First-principles data

1. monoclinic RuCoSi2 (1 0 0) (space group P21), 13.8 Å thick film: PBE calculated band gap 0.00 eV
2. rhombohedral InAlS3 (space group R32): PBEsol calculated band gap 1.49 eV
3. tetragonal MgF2 (1 0 1), 7.7 Å thick film: HSE06@PBE calculated band gap 8.30 eV; vs experiment: bulk MgF2 (P42/mnm): band gap 12.4 eV (reflectance)
4. triclinic SnGeSi2O8 (space group P1): GW (G₀W₀@PBE) calculated band gap 5.85 eV
5. CuZn (space group R-3m), (11-20) surface, 6.6 Å film: PBE+D3 calculated band gap 0.00 eV; vs experiment: bulk CuZn (Pm-3m): band gap 0 eV (metallic, no gap)
6. InGa2PSb2 (space group Imm2): PBEsol calculated band gap 0.00 eV
7. orthorhombic In2TeS (space group Pmn21): HSEsol calculated band gap 1.73 eV
8. trigonal SiGe (space group P3m1): r²SCAN calculated band gap 0.66 eV; vs experiment: Si0.5Ge0.5 (alloy, amorphous): optical gap 1.43 eV (film, hydrogenated a-Si,Ge:H, about 50 at.% Ge, magnetron sputtered, Tauc plot)
9. Mg4Se3Te (space group Cm), (010) surface, 6.4 Å film: PBEsol calculated band gap 2.45 eV
10. orthorhombic Cs2SnI3Cl3 (space group Fmm2): B3LYP calculated band gap 1.99 eV
11. monoclinic Hf2ZrS6 (space group C2/m): vdW-DF-C09 calculated band gap 0.61 eV
12. CrTaO4 (space group Pmn21): HSE06 (remark: doubtful: the step to a band edge, which was taken from another method's bands, may not hold here) calculated band gap 2.05 eV; vs experiment: CrTaO4 (alloy, P42/mnm): band gap 2.82 eV (UV-vis diffuse reflectance)